Crystal  Symmetry  Case  Theory  Remark  Result  measured
ordered W0.75Mo0.25S2  No. 44  (010) biaxial strain, ε = -3%  LDA  -  m_h* (harmonic average over directions) 0.858 m0  -
Tl2CuCl2Br2  No. 139  (110) biaxial strain, ε = +1%  vdW-DF-cx  -  density of electronic states g(E) within roughly 0.2 eV on either side of the Fermi level 0.503 states/eV per atom  -
Pu4BiPb3  No. 221  -  v2-sregTM  not the ground state  calculated band-gap energy 0.00 eV  -
ordered MoSSe0.5Te0.5  -  2D sheet, biaxial in-plane strain ε = +1.6%  r2SCAN+rVV10  doubtful  valence band maximum below the vacuum level 5.88 eV  -
MoSnS4  Pmmn  -  HSE06+D3(BJ)  doubtful: it includes the strain energy of another functional's geometry  formation energy per atom -0.42 eV/atom  -
CdCuO2  No. 122  -  r2SCAN-L  -  magnetic moment 0.25 Bohr magnetons per atom  -
La6UO12  No. 148  (0001) biaxial strain, ε = +1.5%  LDA+SOC  -  V/N 16.1 A^3/atom  unstrained La6UO12 (R-3): volume 16.62 Å³/atom (diffraction)
Ag2PtCu4Al3  No. 156  -  r2SCAN+rVV10  -  density of electronic states g(E) within roughly 0.2 eV on either side of the Fermi level 0.336 states/eV per atom  -